DFT results

compound; symmetry; system; method; calculated E_g [eV]; experiment
YAsTe; P4/nmm, no. 129; 1.5 GPa; AM05; 0.00; -
γ-GaSe; R3m; -; GW (G0W0 from r²SCAN); 2.26; band gap 2.0 eV